C4H6O4 (P21/c): calculated and measured properties

### Volume
| source | value | notes |
|---|---|---|
| rVV10 | 9.103 Å³/atom | calculated |
| HSE06+D3(BJ) | 9.686 Å³/atom | calculated |
| r2SCAN+rVV10 | 8.05 Å³/atom | calculated |
| vdW-DF2 | 9.475 Å³/atom | calculated |
| r2SCAN+D3(BJ) | 9.121 Å³/atom | calculated |
| lab | 8.72 Å³/atom | 220 K, diffraction |
| lab | 8.92 Å³/atom | 298 K, diffraction |